When SiO2 (I-42d) is calculated with r2SCAN+D3(BJ), the volume is 14.5 Å³ per atom. Measurements on SiO2 (P3121) find a volume of 12.62 Å³/atom (diffraction).

We ran DFT-r2SCAN on YSc2AlN4 (R3m) and found that its volume is 11.4 Å³ per atom.

When orthorhombic Zr2MoN (Immm) is calculated with DFT-r2SCAN, the volume is 16.7 Å³ per atom.

We ran DFT-r2SCAN on orthorhombic GaAl3PAs3 (Amm2) ((001) biaxial strain, ε = -1.5%) and found that its volume is 21.8 Å³ per atom.

When tetragonal Ag2InGaS4 (I-4) is calculated with MACE-MPA-0 (machine-learned potential), the volume is 23.8 Å³ per atom.

When zinc-blende ZnS (F-43m) is calculated with r2SCAN+D3(BJ), the volume is 19.3 Å³ per atom. Experiment gives ZnS (F-43m) a volume of 19.84 Å³/atom (diffraction).

When monoclinic CaZn2H3O3F3 (Cm) is calculated with SevenNet-0+D3(BJ) (machine-learned potential), the volume is 11.2 Å³ per atom.

We ran r2SCAN+rVV10 on Pd7Ir (Fm-3m) and found that its volume is 14.6 Å³ per atom.

When Mg2ScAg (F-43m) is calculated with DFT-PBEsol, the volume is 19.6 Å³ per atom.

When Sr2IrGaN (P4/mmm) is calculated with optPBE-vdW, the volume is 22.9 Å³ per atom.

We ran WC on Li2MgCl4 (Cmmm) and found that its volume is 19.4 Å³ per atom.

When orthorhombic MgCdSeS (Pmm2) is calculated with DFT-r2SCAN, the volume is 20.5 Å³ per atom.

We ran revTPSS on rhombohedral B2PSb (R3m) and found that its volume is 14.7 Å³ per atom.

When rhombohedral Zr3Ti3AgIn (R3) is calculated with DFT-HSE06, the volume is 19.6 Å³ per atom.

We ran SCAN on cubic Na2Rh (Fm-3m) (under 4 GPa pressure) (remark: doubtful) and found that its volume is 22.2 Å³ per atom.

When tetragonal Sc4Au6CuPd (I4mm) is calculated with HSEsol, the volume is 17.3 Å³ per atom.